DFT results

With SG4, we obtain for 3R-silver aluminate a volume of 10.9 Å³/atom. Measurements on AgAlO2 (P63/mmc) find a volume of 11.09 Å³/atom (diffraction).
With BLYP, we obtain for barium metatantalate (BaTa2O6) (space group P-31m, trigonal) a volume of 16.6 Å³/atom.
With r²SCANh, we obtain for TiPdSi (titanium palladium silicide) (space group F-43m, cubic) a calculated band gap of 1.28 eV.
Calculations on WGe5C6 (space group C222, orthorhombic) with DFT (PBEsol) yield a volume of 12.3 Å³/atom.
Calculations on Ag2HgPbS2Te2 (space group Fmm2) with r²SCAN+SOC yield a formation energy of -0.14 eV/atom.
With AM05, we obtain for CsRb4AgO2Te (space group P4/mmm, tetragonal) (remark: doubtful: it includes the strain energy of another functional's geometry) a formation energy of -0.93 eV/atom.
With r²SCAN+rVV10, we obtain for δ-chromium a volume of 11.4 Å³/atom. As measured, Cr (Im-3m) has a volume of 11.99 Å³/atom (diffraction).
With DFT (LDA), we obtain for C2F6S (space group P2_1/m, monoclinic) a calculated band gap of 4.40 eV.